DFT results

r2SCAN+rVV10 gives calcium metaborate(I) a volume of 10.8 Å³/atom. Experiment gives CaB2O4 (Pbcn) a volume of 10.98 Å³/atom (diffraction).

r2SCAN gives Fe$_3$Ge$_6$Mn in P$\bar{4}$c2 a volume of 14.4 Å³/atom.

HSE06 predicts that NaZnAs in P4/nmm has a volume of 20.5 Å³/atom.

r2SCAN predicts that Ba$_2$F$_6$Zn in I4/mmm has a volume of 15.1 Å³/atom.

r2SCAN gives ordered ScTe$_{0.5}$S$_{0.5}$ in R3m a volume of 21.2 Å³/atom.

HSE06+D3 gives GaIn$_2$S$_3$Si in P$\bar{3}$m1 a volume of 23.2 Å³/atom.

HSE06 predicts that PtSe$_2$ (platinum diselenide) in P6$_3$/m has a volume of 21.7 Å³/atom. Experimentally, PtSe2 (P-3m1) has a volume of 20.18 Å³/atom (diffraction).

r2SCAN predicts that Rh$_2$W in Pnma has a volume of 14.3 Å³/atom.

r2SCAN+rVV10 predicts that Ca2AgBiTe4 in Cmmm has a volume of 30.7 Å³/atom.

rev-vdW-DF2 predicts that Br$_2$Sr$_2$Te$_5$ in Cmcm has a volume of 31.9 Å³/atom.

r2SCAN+rVV10 predicts that AgAuGa$_2$Te$_4$ in Pc has a volume of 29.8 Å³/atom.

r2SCAN gives La$_5$Mg$_2$N$_6$ in P6$_3$/mmc a volume of 16.9 Å³/atom.

r2SCAN gives B$_4$CoMn$_3$ in Pm a volume of 8.2 Å³/atom.

r2SCAN predicts that As$_6$MoSi$_{12}$ in R$\bar{3}$ (NSP calculation) has a volume of 21.3 Å³/atom.

r2SCAN gives BGeK$_3$S$_5$ in P$\bar{1}$ a volume of 30.2 Å³/atom.

r2SCANh predicts that 6H-GaP in P63mc has a volume of 20.2 Å³/atom. Experiment gives GaP (F-43m) a volume of 20.24 Å³/atom (diffraction).

r2SCAN+U predicts that BiCu$_4$O$_{12}$TaTi$_2$ in P1 has a volume of 10.8 Å³/atom.

r2SCAN predicts that La$_3$NaO$_4$ in Pm$\bar{3}$m has a volume of 16.4 Å³/atom.

rev-vdW-DF2 gives C$_{12}$Sb$_2$Y$_3$ in P$\bar{3}$m1 a volume of 13.8 Å³/atom.

r2SCAN gives BAs (boron arsenide) in P6$_3$mc a volume of 13.7 Å³/atom. In the lab, BAs (F-43m) shows a volume of 13.63 Å³/atom (diffraction).

r2SCAN+rVV10 predicts that Cu$_2$Se (copper(I) selenide) in P42$_1$2 has a volume of 17.9 Å³/atom. When Cu2Se (F-43m) is measured, the volume is 16.60 Å³/atom (diffraction).

r2SCAN+rVV10 gives BaBiTl in P3m1 a volume of 37.4 Å³/atom.

rev-vdW-DF2 predicts that KMoOCl5 in C2/m has a volume of 26.6 Å³/atom.

r2SCAN+U gives ordered K$_{0.5}$Li$_{0.5}$VSi$_2$O$_6$ in C2/m a volume of 11.7 Å³/atom.